Crystal, Space group, System, experiment, Functional, Remark, Calculated minimum direct band gap [eV]
CuKH₂O₂, C2, -, -, HSE06, -, 4.517
MoAsF, R3m, "ε = +2.25% along [11̄00], all other strain components zero", -, WC, -, 1.300
GeSi₃O₈, C2/m, -, -, r²SCAN, -, 4.979
w-aluminum nitride, -, uniaxial [0001] strain of +1%, "unstrained AlN (hexagonal, P63mc): band gap 6.3 eV", PBE0, -, 6.268
Mo₂Se₃Te, P3m1, -, "Mo2Se3Te (alloy, P63/mmc): optical gap 1.42 eV (1 layer, photoluminescence peak)", HSE06@PBE, -, 1.606
Ga₂InScO₆, P3m1, -0.5% (0001) biaxial strain, -, r2SCAN0, -, 4.839
AlGaTe₂, -, "2D slab, under an in-plane biaxial strain of -1.6%", -, PBE+D3(BJ), -, 2.394
B₂NP, P3m1, uniaxial [11̄00] strain of +1%, -, GFN1-xTB (tight binding), -, 1.019
ZrAl₂PbO₆, P4/mmm, external pressure of 8 GPa, -, GGA-PBEsol, -, 2.679
Ge2Y2Te5, P-3m1, +0.75% biaxial strain in the (0001) plane, -, HSE06@PBE, -, 1.338
B3 zinc oxide, -, -, band gap 3.27 eV (zinc blende), GW (G0W0@LDA), -, 2.230
Cs2NaYCl6, Fm-3m, -, -, GGA-PBEsol, -, 5.008
lithium aluminum hydride (LiAlH₄), I4₁/a, "ε = +2% along [001], all other strain components zero", -, GGA-PBEsol, -, 3.597
GaBaBO₃H₂, P6₃/m, -, -, HSE06@PBE, -, 5.371
Zn₂Mg₂TeSe₃, Fmm2, +0.75% (001) biaxial strain, -, HSE06@PBE, -, 2.365
4H-silicon carbide, P6₃mc, +2% (0001) biaxial strain, "unstrained SiC (3C, F-43m): smallest direct gap 6.0 eV (298 K)", GLLB-SC, -, 4.706
AlGaIn₂P₂As₂, Pm, -, -, GW (G0W0@PBE), -, 1.049
cubic barium zirconate, -, -1% (111) biaxial strain, "unstrained BaZrO3 (cubic perovskite, Pm-3m): smallest direct gap 5.3 eV (Γ-Γ)", GGA-PBE, -, 3.346
WHfO₅, I4mm, -, -, LDA, -, 1.450
Zn₃MgO₄, Amm2, -, "Zn3MgO4 (alloy, P63mc): band gap 3.83 eV (film, optical absorption)", LDA, -, 1.153
GaScN₂, P3m1, -, -, HSE06, -, 3.302
Al₂PSb, R3m, -, -, HSE06, -, 0.950
SiSn, Pmma, -, -, B3LYP, "doubtful: the step to a band edge, which was taken from another method's bands, may not hold here", 0.916
vacancy-ordered double perovskite rubidium hexabromostannate, -, -, -, PBEsol+D3, -, 0.819
1T-hafnium disulfide, P3̄m1, uniaxial [112̄0] strain of +1%, -, HSE06@PBE, -, 2.781
B1 barium sulfide, -, -, "smallest direct gap 3.94 eV (NaCl structure, 2 K, at X)", GW (G0W0@LDA), -, 3.623
zinc blende indium nitride, -, -1.5% (001) biaxial strain, "unstrained InN (zincblende, F-43m): band gap 0.61 eV (direct)", HSEsol, -, 0.309
CSi₇, I4̄2m, -, -, HSE06@PBE, -, 0.953
Sn₃HfS₈, R3̄m, -, -, WC, -, 0.654
sodium tetrachloroindate (NaInCl₄), R3̄m, external pressure of 3 GPa, -, HSE06@PBE, -, 3.901
Y2InGaO6, P-3m1, -, -, HSE06, -, 2.750
Rb₆ClBr₅, C2/m, -0.5% (100) biaxial strain, -, HSE06@PBE, -, 5.335